Within DFT-PBEsol, rhombohedral InGaAl2P4 (No. 160) is found to have a lattice constant a of 3.931 Å and a lattice constant c of 38.64 Å.
Within DFT-r2SCAN, monoclinic Ga6N5P (No. 8) is found to have a lattice constant a of 17.18 Å, a lattice constant b of 3.285 Å and a lattice constant c of 5.375 Å.
Within DFT-r2SCAN, orthorhombic WV3O8 (No. 25) is found to have a lattice constant a of 3.893 Å, a lattice constant b of 6.049 Å and a lattice constant c of 8.530 Å.
Within DFT-PBEsol, Co substituting for Ga in GaAlO3 (R32) (25% Co) is found to have a lattice constant a of 4.861 Å, a lattice constant c of 13.16 Å, a mean distance from the doped site to its 6 nearest neighbours of 1.929 Å and a change in volume per atom of -1.840 %.
trigonal CdSnMoO6 (No. 149) was studied in DFT-PBE, where its lattice constant a equals 5.340 Å and its lattice constant c equals 4.852 Å.
Within DFT-PBEsol, tetragonal BaMn2Sb2 (No. 139) (remark: not the ground state) is found to have a lattice constant a of 4.441 Å and a lattice constant c of 12.53 Å. When it is measured, a = 4.418, c = 14.4 Å (powder, Guinier X-ray diffraction).
tetragonal WReO6 (No. 123) was studied in DFT (LDA), where its lattice constant a equals 5.332 Å and its lattice constant c equals 3.769 Å.
Within DFT-PBEsol, Cl substituting for O in MgZnO2 (R-3m) (1 in 14) is found to have a lattice constant a of 3.077 Å, a lattice constant c of 14.96 Å, a mean distance from the doped site to its 6 nearest neighbours of 2.419 Å and a change in volume per atom of 7.205 %.
Mn substituting for Fe (6-fold site) in magnetite (Fe3O4) (Fd-3m) (1 in 12) was studied in DFT-PBEsol, where its lattice constant a equals 8.246 Å, its mean distance from the doped site to its 6 nearest neighbours equals 1.930 Å and its change in volume per atom equals -0.754 %.
Within DFT-PBE, S substituting for P in Li2Zn2PAs (R3m) (under +1.2% of biaxial strain in the (0001) plane ({111} on the underlying cubic axes), 1 in 4) is found to have a lattice constant a of 4.196 Å, a lattice constant c of 20.27 Å, a mean distance from the doped site to its 8 nearest neighbours of 2.589 Å and a change in volume per atom of 0.355 %.
Within DFT-PBE, beta-Ga2O3 (C2/m) is found to have a lattice constant a of 12.45 Å, a lattice constant b of 3.083 Å, a lattice constant c of 5.877 Å, a density of 5.681 g/cm³, a mean distance to the nearest neighbour of 1.888 Å and a β of the conventional cell of 103.7 °. As measured, Ga2O3 (C2/m) has a = 12.226, b = 3.039, c = 5.808 Å (295 K, powder X-ray diffraction, on the paper's own axes) and a density of 5.88 g/cm³ (β, X-ray density).
A Ga atom occupying a Si lattice site in willemite-II Si3N4 (site fraction 1/12) was studied in DFT-PBE, where its lattice constant a equals 6.536 Å, its mean distance from the doped site to its 4 nearest neighbours equals 1.919 Å and its change in volume per atom equals 2.240 %.
CuAu-I ordered In0.5Ga0.5As (No. 115) was studied in DFT-PBE, where its lattice constant a equals 4.213 Å and its lattice constant c equals 6.001 Å.
Within DFT-PBEsol, an Au atom occupying a Cu lattice site in L11 NiCu (No. 166) (12.5% Au-doped) is found to have a lattice constant a of 2.508 Å, a lattice constant c of 12.33 Å, a mean distance from the doped site to its 12 nearest neighbours of 2.538 Å and a change in volume per atom of 3.837 %.
Within DFT-PBE, a Zn atom occupying a Ge lattice site in orthorhombic TiGeSi (No. 22) (site fraction 1/12) is found to have a lattice constant a of 4.934 Å, a lattice constant b of 8.461 Å, a lattice constant c of 8.720 Å, a mean distance from the doped site to its 10 nearest neighbours of 2.730 Å and a change in volume per atom of 0.147 %.
Within DFT-PBEsol, orthorhombic V2TaMoSi4 (No. 25) is found to have a lattice constant a of 3.040 Å, a lattice constant b of 7.771 Å and a lattice constant c of 4.726 Å.
Within DFT-PBE, zinc-blende CdSe is found to have a lattice constant a of 6.202 Å, a density of 5.330 g/cm³, a mean distance to the nearest neighbour of 2.685 Å and a mean distance from Se to its 4 nearest neighbours of 2.685 Å. As measured, CdSe (F-43m) has a = 6.05 Å (cubic, 300 K) and a density of 5.67 g/cm³ (zincblende).
B2 CoTi was studied in DFT-PBE, where its lattice constant a equals 2.982 Å. When CoTi (Pm-3m) is measured, a = 2.995 Å (CsCl type).
An Ag atom occupying a Zn lattice site in tetragonal Sr2ZnN2 (No. 139) (site fraction 1/5) was studied in DFT-PBEsol, where its lattice constant a equals 3.797 Å, its lattice constant c equals 12.84 Å, its mean distance from the doped site to its 2 nearest neighbours equals 2.026 Å and its change in volume per atom equals 0.216 %.
Within DFT-PBEsol, a Ni atom occupying a Si lattice site in trigonal TaSi2 (No. 151) (site fraction 1/18) is found to have a lattice constant a of 4.755 Å, a lattice constant c of 6.576 Å, a mean distance from the doped site to its 14 nearest neighbours of 2.802 Å and a change in volume per atom of -0.119 %.
Sc2Ge2S5 (P-3m1) was studied in rev-vdW-DF2, where its lattice constant a equals 3.762 Å, its lattice constant c equals 15.18 Å, its density equals 3.530 g/cm³, its mean distance to the nearest neighbour equals 2.598 Å and its mean spacing of the layers equals 15.18 Å.
Within DFT-PBEsol, Zn substituting for Al in B2 NiAl (Pm-3m) (1 in 16) is found to have a lattice constant a of 2.862 Å, a mean distance from the doped site to its 8 nearest neighbours of 2.499 Å and a change in volume per atom of -0.039 %.
Within DFT-PBEsol, rhombohedral ordered Si0.5Ge0.5 (No. 166) (biaxially strained by -1% in the (0001) plane ({111} in cubic notation)) is found to have a lattice constant a of 3.893 Å and a lattice constant c of 19.23 Å.
Within DFT-PBE, a Mg atom occupying a Na lattice site (site 1 of 3) in orthorhombic ordered NaCl0.75Br0.25 (No. 71) (biaxial ε∥ = -0.75% on (100), 12.5% Mg) is found to have a lattice constant a of 5.738 Å, a lattice constant b of 5.911 Å, a lattice constant c of 11.45 Å, a mean distance from the doped site to its 6 nearest neighbours of 2.828 Å and a change in volume per atom of 1.324 %.
A N atom occupying an O lattice site in rutile RuO2 (site fraction 1/16) was studied in DFT-r2SCAN, where its lattice constant a equals 4.521 Å, its lattice constant c equals 3.072 Å, its mean distance from the doped site to its 3 nearest neighbours equals 1.891 Å and its change in volume per atom equals 0.345 %.
WTi3C4 (R-3m) was studied in DFT-PBEsol, where its lattice constant a equals 3.039 Å and its lattice constant c equals 29.90 Å.
Within DFT-PBE, substitutional Ag in face-centered cubic Pd (site fraction 1/27) is found to have a lattice constant a of 3.946 Å, a mean distance from the doped site to its 12 nearest neighbours of 2.797 Å and a change in volume per atom of 0.530 %.
Within DFT-PBEsol, rhombohedral ordered Mg0.5Zn0.5Te (No. 160) is found to have a lattice constant a of 4.406 Å, a lattice constant c of 21.84 Å, a density of 4.678 g/cm³, a mean distance to the nearest neighbour of 2.671 Å and a shortest distance between two atoms of 2.632 Å.
Hf2ZrSe3Te3 (P3m1) was studied in r²SCAN+D3(BJ), where its lattice constant a equals 3.848 Å and its lattice constant c equals 19.53 Å.
A Sb atom occupying a Ge lattice site (site 2 of 6) in monoclinic ordered Ge0.75Si0.25 (No. 8) (site fraction 1/24) was studied in DFT-PBE, where its lattice constant a equals 14.96 Å, its lattice constant b equals 4.047 Å, its lattice constant c equals 7.010 Å, its mean distance from the doped site to its 4 nearest neighbours equals 2.642 Å and its change in volume per atom equals 2.100 %.
Within DFT-PBEsol, MnS (R-3m) is found to have a lattice constant a of 3.579 Å and a lattice constant c of 8.655 Å.
BeZnSTe (Cm) was studied in DFT-PBEsol, where its lattice constant a equals 12.60 Å, its lattice constant b equals 3.870 Å, its lattice constant c equals 6.769 Å, its density equals 4.782 g/cm³, its mean distance to the nearest neighbour equals 2.253 Å and its β of the conventional cell equals 99.94 °.